Computed values

Crystal	Symmetry	System	Functional	Remark	Result	experiment
rutile-type nickel(II) fluoride	-	-	PBEsol+U	-	electronic permittivity 2.65; ionic permittivity 2.59; refractive index 1.63; birefringence 0.037; reflectance below the gap 0.057; electronic polarisability 2.85 Å³ per formula unit	refractive index = 1.56
trigonal MgZnO2	P3m1	-	r²SCAN	signs depend on the cell's orientation	electrons' part of the Pockels coefficient (r33) -2.37 pm/V; electrons' part of the Pockels coefficient (r51) 0.85 pm/V; electrons' part of the Pockels coefficient (r13) 0.84 pm/V; electrons' part of the Pockels coefficient (r22) -0.55 pm/V	-
rhombohedral AlGeS	R-3m	absolute temperature 600 K	r2SCAN+rVV10	-	median speed (heat carriers along the worst direction) 1.7 km/s; median lifetime (heat carriers along the worst direction) 71 ps	-
cubic CaLu2O4	Fd-3m	-	r²SCAN	-	electronic permittivity 3.58; ionic permittivity 9.34; refractive index 1.89; birefringence 0.000; reflectance below the gap 0.095; electronic polarisability 11.6 Å³ per formula unit	-
triclinic Ag2CuAsO4	P1	-	r²SCAN	-	energy of formation -0.8 eV/atom	-
tetragonal Sr3FeMoO7	I4mm	-	r2SCAN+U and PBEsol+U	-	electronic permittivity 5.65; ionic permittivity 68.8; refractive index 2.38; birefringence 0.153; reflectance below the gap 0.166; electronic polarisability 23.5 Å³ per formula unit	-
alpha-KHF2	I4/mcm	-	r²SCAN	without LO-TO splitting	top optical phonon 1368 cm-1	highest zone-centre phonon = 1450 cm⁻¹ (infrared absorption between 90 and 293 K)
NaSr3Gd(PO4)3F	P-3	-	r²SCAN	-	mean on site force constant (Na) 43 N/m; mean on site force constant (Sr) 124 N/m; mean on site force constant (Gd) 211 N/m; mean on site force constant (P) 1027 N/m; mean on site force constant (O) 325 N/m; mean on site force constant (F) 76 N/m	-